Computed values

Calculations on the (110) KTlSe<sub>3</sub> surface (Cmc2<sub>1</sub>) (18.0 Å thin film) with PBEsol+D3 (remark: doubtful: it includes the strain energy of another functional's geometry) yield a surface formation energy of 0.36 J/m^2.
Calculations on vanadium-site Cd (7-fold site) in V<sub>5</sub>Se<sub>4</sub> (I4/m) (1 out of 15) with HSE (remark: doubtful: it includes the strain energy of another functional's geometry) yield a ΔE<sub>sub</sub> of 2.70 eV.
With SOGGA, we obtain for diamond cubic Sn an average DOS within approximately ±0.4 eV of the Fermi level of 0.086 states/eV per atom.
With r²SCAN, we obtain for neutral H in an interstitial position in Cs<sub>2</sub>LaLuS<sub>4</sub> (P-3m1) (supercell size: 32 atoms, reference: pure elements) an E<sub>form</sub> of 1.81 eV.
Measurements on Y2NCl3 (Pbcn) find a = 12.761, b = 6.676, c = 6.1 Å (on the paper's own axes). With HSE, we obtain for α-Y<sub>2</sub>NCl<sub>3</sub> a cell length a of 12.84 angstrom, a length of lattice vector b of 6.698 angstrom and a c lattice constant of 6.103 angstrom.
With rVV10, we obtain for S substituting for Se (site 1 of 3) in monoclinic As2Se3 (P21/c) (1 in 24) a ΔE<sub>sub</sub> of -0.28 eV.
With PET-OMAD-S (machine-learned potential), we obtain for ordered CuGa<sub>2</sub>PSe<sub>1.5</sub>S<sub>0.5</sub> (C2) a B<sub>0</sub> of 74 GPa.
With r²SCAN, we obtain for the (010) surface of Mg8Ag2In (Imm2) (21.3 Å film) a surface formation energy of 0.77 J/m^2.
With r²SCAN+D4, we obtain for N-site C (site 1 of 2) in Al<sub>4</sub>N<sub>3</sub>P (Cmc2<sub>1</sub>) (1 out of 18) a theoretical largest spacing between adjacent energy levels near the Fermi level of 1.367 eV and a theoretical energy of the lowest unoccupied state relative to the highest occupied state of 0.526 eV.
Calculations on an atomically thin sheet of NiS<sub>2</sub> (P2<sub>1</sub>/c) (number of layers: 4) with rVV10 yield an ionisation energy of 5.03 eV.
With r²SCAN+D3(BJ), we obtain for an atomically thin sheet of SnAsSe<sub>3</sub> (R3m) (number of layers: 2) a cleaving energy of 0.37 J/m^2.
With GGA-PBEsol, we obtain for K<sub>2</sub>SrPbGe<sub>2</sub>O<sub>7</sub> (P3) a mean atomic volume of 18.0 Å³ per atom.
Calculations on the (010) GeSi<sub>5</sub> surface (P2/c) (hydrogen-terminated film, 10.9 Å thick) with r²SCAN (remark: doubtful: the cell's symmetry or starting geometry may have kept it from a lower structure) yield a conduction band minimum below the vacuum level of 3.69 eV.
With optPBE-vdW, we obtain for a film, in (100) orientation, of BaCuGe<sub>3</sub> (slab thickness of about 9 Å, surface indexed in the ordered cell) a workfunction of 3.75 eV.
With GGA-PBEsol, we obtain for Ca<sub>2</sub>RhZn<sub>3</sub> (P6<sub>3</sub>/mmc) a heat of formation of -0.40 eV atom⁻¹.
With r²SCAN, we obtain for the (11-20) surface of FeCo3Ni2 (P3m1) (4.9 Å film) an average DOS within approximately ±0.2 eV of the Fermi level of 0.764 states/eV per atom, a spin polarization near the Fermi level of -57.17 % and a largest local spin magnetic moment μ<sub>spin</sub> of 3.255 μB.
With HSE06+D3(BJ), we obtain for TaTe<sub>4</sub>I (P-1) a theoretical largest spacing between adjacent energy levels near the Fermi level of 0.755 eV and a theoretical energy of the lowest unoccupied state relative to the highest occupied state of 0.755 eV.
Calculations on Ag<sub>5</sub>Sn (C2/m) with HISS yield a theoretical band gap of 0.00 eV.
Calculations on Cu<sub>21</sub>SiGe<sub>2</sub> (Immm) with r²SCAN yield a crystal density of 8.882 g/cc, a mean nearest-neighbour distance of 2.531 angstrom, a cell length a of 5.099 angstrom, a length of lattice vector b of 7.228 angstrom, a c lattice constant of 15.29 angstrom and an avg. distance from Si to its 12 NNs of 2.524 angstrom.
With SevenNet-0 (machine-learned potential), we obtain for Al<sub>5</sub>N<sub>2</sub>AsSb<sub>2</sub> (Imm2) a mean atomic volume of 18.0 Å³ per atom.
With HSE, we obtain for the (100) surface of Ag2AuVS4 (I-42m) (5.5 Å film) a theoretical E<sub>g</sub> (direct) of 2.070 eV.
With r²SCAN, we obtain for a neutral Sb-on-Ga antisite (4-fold site) in Sr<sub>2</sub>Pt<sub>4</sub>Ga<sub>3</sub>Sb (P-4m2) (supercell size: 30 atoms, reference: pure elements) an E<sub>form</sub> of 0.58 eV.
With LDA, we obtain for a neutral In-on-Sb antisite (site 2 of 5) in In3Al3PSb5 (P3m1) (36-atom cell, from the pure elements) (remark: doubtful: it includes the strain energy of another functional's geometry) an E<sub>form</sub> of 1.75 eV.
Calculations on the (010) ordered CdS<sub>0.75</sub>Se<sub>0.25</sub> surface (C2/m) (3.9 Å thin film) with r²SCAN yield an ionisation energy of 5.59 eV.